Computed values

r2SCAN+rVV10 predicts that In2SnO5 (space group P6_3/mmc) has a volume of 12.8 A^3/atom.
r2SCAN+rVV10 gives CrNb3Se8 (space group P-3m1) a volume of 22.1 A^3/atom.
r2SCAN+U gives TlFeO2 (space group P2_1) a volume of 17.9 A^3/atom.
r2SCAN+rVV10 gives BiAsS3 (space group P2_1/c) a volume of 24.2 A^3/atom.
DFT-HSE06 predicts that Sr2ReO4 (space group I4/m) has a volume of 17.2 A^3/atom.
DFT-r2SCAN predicts that Fe2Ga3Al5 (space group R-3m) has a volume of 17.2 A^3/atom.
r2SCAN+U+rVV10 gives CoWO3(SeO4) (space group Pbcm) a volume of 12.8 A^3/atom.
DFT-r2SCAN gives Cd3P2 (space group R-3) a volume of 23.9 A^3/atom. As measured, Cd3P2 (Pn-3m) has a volume of 22.25 Å³/atom (diffraction).
DFT-r2SCAN predicts that TaW2 (space group Fd-3m) has a volume of 17.3 A^3/atom.
r2SCAN+U gives PbCuO2 (space group Imma) a volume of 14.2 A^3/atom.
r2SCAN+rVV10 gives TiTeF8 (space group P2_1/c) a volume of 13.9 A^3/atom.
DFT-r2SCAN gives SrGaO (space group P2_1/m) a volume of 18.1 A^3/atom.
DFT-r2SCAN predicts that PtAu2ZrO5 (space group P-1) has a volume of 12.7 A^3/atom.
r2SCAN+rVV10 gives CoNb4SiTe4 (space group Ibam) a volume of 23.3 A^3/atom.
r2SCAN+rVV10 predicts that LaInGa2O6 (space group Ibca) has a volume of 12.6 A^3/atom.
DFT-r2SCAN gives CuHg(SeO3)2 (space group P2_1/c) a volume of 14.8 A^3/atom. Experimentally, CuHg(SeO3)2 (P21/c) has a volume of 14.51 Å³/atom (293 K, diffraction).
DFT-r2SCAN predicts that TaRu3 (space group Pm-3m) has a volume of 14.5 A^3/atom.
r2SCAN+rVV10 gives Sc2Si2N4Se (space group P4/n) a volume of 15.0 A^3/atom.
DFT-r2SCAN gives Cr3GaC (space group Cmcm) a volume of 11.8 A^3/atom.
DFT-r2SCAN gives Ba2ScCrN4 (space group C2/m) a volume of 17.7 A^3/atom.
r2SCAN+U gives Li2VO2F (space group Cmcm) a volume of 8.6 A^3/atom.
r2SCAN+rVV10 gives AuSiNS (space group Pccn) a volume of 16.8 A^3/atom.
DFT-r2SCAN predicts that Fe3Co2Ga3 (space group R3m) has a volume of 12.1 A^3/atom.
DFT-r2SCAN gives TaIr12In3B2 (space group Pn-3m) a volume of 14.5 A^3/atom.